crystal & symmetry & case & measured & functional & remark & result \\
\hline
ordered BeZnS$_{0.5}$Te$_{1.5}$ & Cm & - & - & MACE-MPA-0 (machine-learned potential) & - & volume per atom 23.7 Å³/atom \\
Na$_3$Ag$_2$ & P4/mmm & at 2 GPa & - & MACE-MPA-0 (machine-learned potential) & - & volume per atom 22.9 Å³/atom \\
Ga5AlN6 & Cm & +0.8% biaxial strain in the (010) plane & - & SevenNet-l3i5 (machine-learned potential) & - & E$_{strained}$ − E$_{unstrained}$ 1.669 meV per atom; average in-plane stress (σ$_{xx}$ + σ$_{yy}$)/2 (tensile > 0) 2.910 GPa \\
Bi4O4SeTe & C2/m & - & - & DFT-PBE & - & ΔE$_f$ -0.93 eV atom⁻¹ \\
ordered In$_{0.4}$Ga$_{0.2}$Al$_{0.4}$Sb & Cm & - & - & PET-OMAD-S (machine-learned potential) & - & ΔE$_f$ -0.09 eV atom⁻¹ \\
cadmium aluminum sulfide & Fd$\bar{3}$m & on the lattice of ZnAl2S4 & unstrained CdAl2S4 (I-4): highest zone-centre phonon 449 cm⁻¹ (single crystal, Raman scattering) & PET-OMat-S (machine-learned potential) & without LO-TO splitting & ω$_{max}$(Γ) 467 1/cm \\
Sr$_2$PH & P4/mmm & - & - & PET-MAD-S 1.6 (machine-learned potential) & - & volume per atom 25.0 Å³/atom \\
geikielite (magnesium titanium trioxide) & R$\bar{3}$ & -1% uniaxial strain along [11-20] & unstrained MgTiO3 (R-3): volume 10.25 Å³/atom (diffraction) & PET-OMat-S (machine-learned potential) & - & volume per atom 10.5 Å³/atom \\